With HSE06 hybrid DFT, we obtain for orthorhombic NiCoPd2Ca2P4 (C222) a ΔEf of -0.9 eV per atom.

Calculations on tetragonal MgPb4S3Se2 (I4mm) with HSE06 hybrid DFT yield a computed smallest valence-to-conduction band gap at the same k-point of 1.228 eV.

Calculations on orthorhombic MgSi2O5 (Cmcm) with GGA-PBEsol yield a bulk modulus B0 of 173 GPa.

With HSE06 hybrid DFT, we obtain for tetragonal barium platinum zinc germanide (BaPtZn2Ge) (I4mm) (remark: without LO-TO splitting) a top zone-centre optical mode of 185 1/cm.

Calculations on cubic AlBa2AsO6 (Fm-3m) with GGA-PBEsol (remark: doubtful) yield an average high-frequency dielectric constant of 5.259 and a polarization-averaged long-wavelength refractive index of 2.293.

With WC, we obtain for hexagonal TaNi6Ga intermetallic (P-6m2) a density of states within about 0.2 eV of the Fermi energy of 0.445 states/eV per atom.

With r2SCAN+SOC, we obtain for CsIn2 (Imma) a density of states within about 0.2 eV of the Fermi energy of 0.757 states/eV per atom.

Calculations on trigonal TiCdTeO6 (P312) with r2SCAN+D3(BJ) yield a me* of 0.53 m0.

Calculations on orthorhombic BeGePAs (I2_12_12_1) with GGA-PBEsol yield a shear sound speed (polycrystalline) of 3.734 km/s and an elastic Debye temperature θD of 465.5 K.

With GGA-PBEsol, we obtain for Cs3RbSe2 (P-4m2) (remark: without LO-TO splitting) a top zone-centre optical mode of 106 1/cm.

With PET-OMAD-S (machine-learned potential), we obtain for RuGe2 (C2/m) (at 15 GPa) (remark: without LO-TO splitting) a top zone-centre optical mode of 380 1/cm.

Experiment gives SiO2 (rutile (stishovite), P42/mnm) a highest zone-centre phonon of 967 cm⁻¹ (Raman scattering). With vdW-DF3-opt2, we obtain for trigonal SiO2 (P-3m1) (remark: without LO-TO splitting) a top zone-centre optical mode of 828 1/cm.

Calculations on tetragonal cesium sodium mercury selenide (CsNaHgSe2) (I-4m2) with DD-RSH-CAM yield a computed smallest valence-to-conduction band gap at the same k-point of 1.850 eV.

With r2SCAN meta-GGA, we obtain for tetragonal barium iridium oxide (Ba2IrO4) (I4/mmm) (+0.5% (110) biaxial strain) a lowest optical phonon frequency at Γ (imaginary shown as negative) of 93.35 1/cm.

Calculations on orthorhombic cesium nickel cobalt sulfide (Cs2Ni2CoS4) (Fmmm) with r2SCAN+rVV10 yield a ΔEf of -0.9 eV per atom.

Calculations on trigonal titanium manganese telluride (TiMnTe4) (P-3m1) (at p = 2 GPa) with PBEsol+SOC yield a density of states within about 0.2 eV of the Fermi energy of 0.624 states/eV per atom, a maximum local spin moment of 2.911 μB and a maximum absolute site-resolved orbital moment m_orb of 0.076 μB.